Q: What does SCAN+rVV10 give for calcium hexafluoroplumbate(IV) in Fm-3m (at 6 GPa)?
A: The calculated band gap is 4.93 eV.

Task: estimate the HISS result for WAlScO6 in P312.
Answer: calculated band gap 5.06 eV

Q: What does r2SCAN+rVV10 give for Fe3VZr2 in R-3m (at 4 GPa) (remark: doubtful)?
A: The density of states within about 0.2 eV of the Fermi level is 0.741 states/eV per atom, the spin polarisation near the Fermi level is 25.36 % and the largest spin moment on one atom is 2.270 μB.

Task: estimate the DFT (r2SCAN) result for hexagonal FeInO3 in P63/mmc (remark: not the ground state).
Answer: volume 11.9 Å³/atom
In experiments on it, the volume is 11.67 Å³/atom (296 K, diffraction).

Q: What does DFT-PBEsol give for SnTiTe in P4/nmm?
A: The bulk modulus is 90 GPa.

Q: What does SevenNet-0 (machine-learned potential) give for GaSnAgF6 in P312 (-3% biaxial strain in the (11-20) plane)?
A: The energy relative to the unstrained cell is 0.871 meV/atom and the mean in-plane stress, positive in tension is -0.416 GPa.

Q: What does DFT-PBEsol give for Al4PtRh3 in Pmmm (at 3 GPa) (remark: without LO-TO splitting)?
A: The highest zone-center phonon is 344 cm-1.

Q: What does optB88-vdW give for Ca2Zn2SiGe in C2/m (remark: doubtful: it includes the strain energy of another functional's geometry)?
A: The formation energy is -0.56 eV/atom.

Task: estimate the DFT (LDA) result for InPd2Zn in P4/mmm.
Answer: transverse speed of sound in a polycrystal 2.221 km/s and elastic Debye temperature 301.3 K

Task: estimate the DFT (r2SCAN) result for YNi2Si2 in I4/mmm (+1% biaxial strain in the (110) plane).
Answer: lattice constant a 3.951 Å, lattice constant c 9.585 Å, density 5.825 g/cm³, mean distance to the nearest neighbour 2.441 Å, shortest distance from Ni to its first shell of neighbours 2.295 Å and longest distance from Ni to its first shell of neighbours 2.295 Å
As measured, unstrained YNi2Si2 (I4/mmm) has a = 3.955, c = 9.568 Å (powder, X-ray diffraction).

Task: estimate the PBE0-1/3 result for CdYCsI6 in P312.
Answer: calculated smallest direct gap 4.789 eV, shear modulus (Hill average) 3.62 GPa, Young's modulus (Hill average) 9.64 GPa, elastic constant C11 19.18 GPa, elastic constant C12 9.01 GPa and elastic constant C13 6.84 GPa

Q: What does DFT (r2SCAN) give for ordered AlAs0.4P0.6 in R3m (+0.75% biaxial strain in the (0001) plane) (remark: without LO-TO splitting)?
A: The highest zone-center phonon is 460 cm-1.

Task: estimate the DFT (r2SCAN) result for ZrBi2BaO6 in R-3.
Answer: lowest optical phonon at the zone centre (negative if imaginary) 56.35 cm⁻¹, mean electronic relative permittivity 4.627, long-wavelength refractive index (mean over directions) 2.151 and birefringence (extraordinary less ordinary index) -0.030

Task: estimate the MACE-MPA-0 (machine-learned potential) result for GaHgSbTe in R3m.
Answer: volume 33.3 Å³/atom

Task: estimate the DFT (LDA) result for Ni3Ru3MoTi in P4mm.
Answer: volume 12.4 Å³/atom

Q: What does PBEsol+DMFT give for CoMn2Ni in P4/mmm (remark: not the ground state)?
A: The largest lasting moment of a d shell in the paramagnet is 1.520 μB, the largest instantaneous moment of a d shell is 2.474 μB and the mass enhancement of the quasiparticles is 2.710.

Q: What does DD-r2SCANH+SOC give for KY2F7 in Cmmm (on the lattice of KSc2F7)?
A: The calculated smallest direct gap is 11.66 eV.

Task: estimate the DFT (LDA) result for Al3Cu2La in P6/mmm.
Answer: density of states within about 0.2 eV of the Fermi level 0.303 states/eV per atom

Q: What does DFT (r2SCAN) give for Na2SiSeO6 in R3?
A: The volume is 10.5 Å³/atom.

Task: estimate the SG4 result for TiNb3 in P4/mmm.
Answer: bulk modulus 165 GPa

Q: What does PBEsol+D3(BJ) give for Zn6Se5O in Pm (remark: doubtful: the gap is so narrow that the bands may be crossed or inverted)?
A: The calculated smallest direct gap is 0.087 eV.

Q: What does RPA@r2SCAN give for TaW2 in Cmmm?
A: The formation energy is -0.08 eV/atom.

Q: What does HSEsol give for AlMgBa in I4/mmm (+1% uniaxial strain along [110])?
A: The volume is 31.3 Å³/atom.

Task: estimate the hybrid DFT (HSE06) result for Lu2SrS2H4 in I4/mmm.
Answer: calculated band gap 1.22 eV